First-principles data

With CAM-B3LYP, we obtain for CsAgO (I4/mmm, no. 139) a stiffness matrix element C33 of 39.18 GPa, a stiffness matrix element C44 of 5.81 GPa, a Poisson's ratio ν_H in the Hill approximation of 0.339, a v_L (polycrystal) of 2.646 km/s, a v_t (polycrystal) of 1.305 km/s and an elastic-constant Debye temperature T_D of 143.1 K.
Calculations on YZr₃N₄ (P6₃/mmc, no. 194) with r2SCAN meta-GGA yield a heat of formation of -1.94 eV per atom.
Calculations on LaAsO₃ (R3m, no. 160) with GGA-PBEsol (remark: doubtful: two programs disagree under PBEsol) yield a directional harmonic mean hole mass ⟨1/m_h*⟩⁻¹ of 3.508 m_0.
Calculations on Na₅H₄F (R3̄m, no. 166) (-1% biaxial strain in the (0001) plane) with r2SCAN meta-GGA yield a conduction-band effective mass of 0.51 m_0.
With r2SCAN meta-GGA, we obtain for VMo₂ (P3̄m1, no. 164) a heat of formation of -0.12 eV per atom.
Calculations on InZnSb (R3m, no. 160) with HSE06 hybrid DFT (remark: doubtful: it includes the strain energy of another functional's geometry) yield a heat of formation of 0.05 eV per atom.
Calculations on PbF₂ (P4/nmm, no. 129) with HISS yield a V/N of 15.6 Å3/atom. Experiment gives PbF2 (Fm-3m) a volume of 18.02 Å³/atom (diffraction).
Calculations on ordered HfS₁.₅Te₀.₅ (P3m1, no. 156) with rev-vdW-DF2 yield a V/N of 24.1 Å3/atom.
Calculations on AlBNP (C2/m, no. 12) (on the lattice of GaBNP) with rev-vdW-DF2 yield a conduction-band effective mass of 0.47 m_0.
With HSE06+D3(BJ), we obtain for As2S3 (P21/m) (on the lattice of Sb2S3) (remark: doubtful) a photon energy at which the absorption coefficient reaches 10 μm⁻¹ of 1.562 eV.
With WC, we obtain for InMnVF6 (P-31c) a maximum atom-resolved spin moment of 4.401 μ_B.
Calculations on Ti₃Rh₂Cu₂Al (Pmm2, no. 25) (+1.6% biaxial strain in the (001) plane) with GGA-PBEsol yield an electronic density of states near the Fermi level (within about 0.2 eV) of 0.919 states/eV per atom, a strain energy E_s of 1.062 meV/atom and a mean in-plane stress σ_∥ (positive = tensile) of 0.929 GPa.